First-principles data

Q: What does PBEsol give for F substituting for O in ZrO2 in P42/nmc (1 in 16)?
A: The lattice constant a is 3.607 Å, the lattice constant c is 5.141 Å, the mean distance from the doped site to its 2 nearest neighbours is 2.168 Å and the change in volume per atom is 0.436 %.

Task: estimate the PBEsol result for MoHfAs₂ in #44.
Answer: lattice constant a 3.341 Å, lattice constant b 3.534 Å and lattice constant c 11.73 Å

Q: What does PBEsol give for Ge₂Si₃C₃Sn₂ in #156?
A: The lattice constant a is 3.587 Å and the lattice constant c is 14.91 Å.

Task: estimate the PBEsol result for the point defect W_{Hf} in ordered Hf₀.₅Zr₀.₅N in #51 (12.5% W).
Answer: lattice constant a 5.424 Å, lattice constant b 3.123 Å, lattice constant c 5.408 Å, mean distance from the doped site to its 6 nearest neighbours 2.210 Å and change in volume per atom -0.990 %

Q: What does PBEsol give for ordered InP₀.₇₅As₀.₂₅ in #38?
A: The lattice constant a is 4.193 Å, the lattice constant b is 8.384 Å and the lattice constant c is 11.84 Å.

Q: What does PBEsol give for alpha-CsCl?
A: The lattice constant a is 4.063 Å, the density is 4.169 g/cm³, the mean distance to the nearest neighbour is 3.518 Å and the shortest distance between two atoms is 3.518 Å.
In the lab, it shows a = 4.12 Å (CsCl type, from d-spacing of (100), powder X-ray diffraction) and a density of 3.988 g/cm³ (CsCl structure, 298 K, X-ray density, X-ray diffraction).

Q: What does PBE give for pyrite-type SnO2 in Pa-3?
A: The lattice constant a is 5.170 Å, the density is 7.243 g/cm³, the mean distance to the nearest neighbour is 2.111 Å and the mean distance from Sn to its 6 nearest neighbours is 2.111 Å.
Measurements on SnO2 (phase not stated) find a density of 6950 kg/m³ (tetragonal).

Q: What does r2SCAN give for InTi₂C MAX phase?
A: The lattice constant a is 3.131 Å and the lattice constant c is 14.14 Å.
When InTi2C (P63/mmc) is measured, a = 3.134, c = 14.077 Å (polycrystal, X-ray diffraction).